## AgScC2 [P4/nmm, No. 129], at 4 GPa
DFT-LDA results
volume per atom: 11.8 A^3/atom

## monoclinic lanthanum orthoniobate, +1% biaxial strain in the (010) plane
DFT (PBEsol) results
volume per atom: 13.7 A^3/atom
measured: unstrained LaNbO4 (C2/c): volume = 13.85 Å³/atom (diffraction)

## TiPbCSn [P3m1, No. 156]
rev-vdW-DF2 results
volume per atom: 20.9 A^3/atom

## Fe2Mn3NaO8 [R3m, No. 160], at 3 GPa
SevenNet-0 (machine-learned potential) results
volume per atom: 11.3 A^3/atom

## GaCuBTe4 [I-4, No. 82], -1% uniaxial strain along [001]
DFT (PBE) results
volume per atom: 26.3 A^3/atom

## Sn3Si5 [Amm2]
MACE-MPA-0 (machine-learned potential) results
volume per atom: 25.6 A^3/atom

## Co3Dy4Ge12 [Pmm2, No. 25]
DFT (PBE) results
volume per atom: 18.8 A^3/atom

## ordered PbTi0.5Hf0.5O3 [P4/mmm, No. 123], at 8 GPa
DFT (PBEsol) results
volume per atom: 12.6 A^3/atom

## FeSb2 [I4/mcm], -1% uniaxial strain along [001]
MACE-MPA-0 (machine-learned potential) results
volume per atom: 19.8 A^3/atom
measured: unstrained FeSb2 (Pnnm): volume = 20.94 Å³/atom (diffraction)

## ordered Ga0.5Al0.5N [P3m1, No. 156], +1% biaxial strain in the (11-20) plane
SevenNet-0 (machine-learned potential) results
volume per atom: 11.3 A^3/atom

## h-ScN [P63/mmc]
DFT-LDA results
volume per atom: 12.7 A^3/atom
measured: ScN (Fm-3m): volume = 10.94 Å³/atom (diffraction)

## Li7TaO6 [R3]
DFT (PBEsol) results
volume per atom: 9.2 A^3/atom